Simulation summary

RPBE run on CoCu₂Pt (P4mm) finished: computed VBM–CBM gap = 0.00 eV
MACE-MPA-0 (machine-learned potential) run on CuNi₅Se₆ (R3̄) finished: G_VRH = 19.76 GPa, Hill Young's modulus EH = 55.77 GPa, elastic stiffness coefficient c11 = 133.8 GPa, elastic stiffness coefficient c12 = 99.16 GPa, elastic stiffness coefficient c13 = 79.85 GPa, elastic stiffness coefficient c33 = 157.0 GPa
MACE-MPA-0 (machine-learned potential) run on AsCCaN (R3m) finished: elastic stiffness coefficient c11 = 48.82 GPa, elastic stiffness coefficient c12 = 29.29 GPa, elastic stiffness coefficient c13 = 36.12 GPa, elastic stiffness coefficient c33 = 83.71 GPa, elastic stiffness coefficient c44 = -7.44 GPa
CHGNet 0.3.0 (machine-learned potential) run on CoFePt (Imm2), -1% uniaxial deformation along [010] (remark: doubtful: it relaxed to a cell whose proportions differ from the given one's by over 8%) finished: E_strain = 0.093 meV atom⁻¹, axial stress under uniaxial loading (tensile positive) = -0.088 GPa
PBEsol run on SnSi4C5 (Cm), -1% uniaxial strain along [010] finished: d_max from C to its first coordination shell = 2.152 angstrom, average lateral strain = 0.174 %
PBE run on Co₂Fe₂Ni (R3m), -1.5% biaxial strain parallel to (0001) finished: out-of-plane strain normal to (0001) = 0.837 %
r²SCAN run on AlMn₃Zn₂ (P4/mmm) finished: DOS within ~0.2 eV of EF = 0.544 states/eV per atom, spin polarization around the Fermi energy = -50.09 %, largest local spin magnetic moment μ_spin = 3.442 Bohr magnetons
GFN1-xTB (tight binding) run on GaInP₂ (Pmn2₁), +1% uniaxial deformation along [100] finished: average volume per atom = 24.1 A^3/atom
MS2 run on CdMgO₄Zn₂ (Amm2) (remark: doubtful: it includes the strain energy of another functional's geometry) finished: formation energy per atom = -1.63 eV atom⁻¹
LDA run on Mg₅O₆Zn (C2/m), -1.2% uniaxial deformation along [100] finished: average volume per atom = 9.1 A^3/atom
PBE run on Cd₂SSe (P4̄m2), +3% biaxial strain parallel to (110) finished: lattice parameter a = 4.266 angstrom, c = 12.48 angstrom, density = 4.923 g cm⁻³, average distance from each atom to its closest neighbor = 2.632 angstrom, minimum first-shell coordination distance d_min of S = 2.598 angstrom, d_max from S to its first coordination shell = 2.600 angstrom
LDA run on GeS₇Sb₂Sc₂ (P3̄m1) finished: direction-averaged hole mass mh (harmonic mean) = 0.606 m_0
PBE run on triclinic CaGe₂O₅, +1.5% uniaxial deformation along [010] finished: d_max from O to its first coordination shell = 1.991 angstrom, average lateral strain = -0.636 %
PBE+D3(BJ) run on Al₄SSe₂Te (P3m1) finished: average volume per atom = 25.2 A^3/atom
PBE run on Ge₂PbSi (P4̄m2) finished: DOS within ~0.2 eV of EF = 0.111 states/eV per atom
PET-OMAD-S (machine-learned potential) run on rutile-type zirconia finished: average volume per atom = 12.7 A^3/atom [measured: ZrO2 (P21/c): volume 11.73 Å³/atom (298 K, diffraction)]
LDA run on D03 Fe₃Ni, pressure: 9 GPa finished: computed VBM–CBM gap = 0.00 eV
r²SCAN run on GeSi (P3m1) (remark: doubtful: it includes the strain energy of another functional's geometry) finished: formation energy per atom = 0.02 eV atom⁻¹
LDA run on In (Im-3m) finished: average volume per atom = 24.8 A^3/atom [measured: In (I4/mmm): volume 26.02 Å³/atom (diffraction)]
LDA run on GeIn₂O₇Si (Cm), (001) biaxial strain, ε∥ = -2.25%, ε⊥ = 0 finished: direction-averaged hole mass mh (harmonic mean) = 1.998 m_0
PBE run on Br₆CaCs₂Sn (P4/mmm), pressure: 0.5 GPa finished: change in cell volume = -2.413 %
MS2 run on RhCo (P-6m2), +3% biaxial strain in the (0001) plane, other dimensions held finished: magnetic moment = 1.31 Bohr magnetons per atom
TPSS run on CoFe (C2/m) (remark: doubtful: it includes the strain energy of another functional's geometry) finished: formation energy per atom = -0.04 eV atom⁻¹
PBEsol run on cubic indium nitride finished: average volume per atom = 15.4 A^3/atom [measured: InN (P63mc): volume 15.39 Å³/atom (diffraction)]
AM05 run on HfZrTi2O8 (P-4m2), -0.8% biaxial strain in the (110) plane finished: computed VBM–CBM gap = 2.20 eV
SCAN run on L12 HfRh₃ finished: DOS within ~0.2 eV of EF = 0.753 states/eV per atom, ⟨vF⟩ = 4.810 10⁵ m/s
MACE-MPA-0 (machine-learned potential) run on Al₂AsSb (Cm), Cm-type order, 44% pairs of dissimilar atoms finished: formation energy per atom = -0.29 eV atom⁻¹
MACE-MPA-0 (machine-learned potential) run on CaO₆PbRu₂ (I4̄2m) (remark: without LO-TO splitting) finished: ω_max(Γ) = 581 1/cm
PET-OMat-S+D3(BJ) (machine-learned potential) run on HfTi2VO8 (Cm) finished: compression modulus = 166 GPa
PW91 run on Tl2TaNbS5O (Pmmm), at 3 GPa (remark: doubtful) finished: density of states at the Fermi level = 0.214 states/eV per atom
PBEsol run on TiSiO₄ (titanium orthosilicate) (P2) finished: lattice parameter a = 5.822 angstrom, b-axis lattice constant = 5.333 angstrom, c = 9.237 angstrom, density = 2.431 g cm⁻³, average distance from each atom to its closest neighbor = 1.676 angstrom, lattice angle β of the conventional cell = 90.10 degrees
PW91 run on CeMg (Pm3̄m), +2.4% uniaxial deformation along [001] (remark: without LO-TO splitting) finished: ω_max(Γ) = 214 1/cm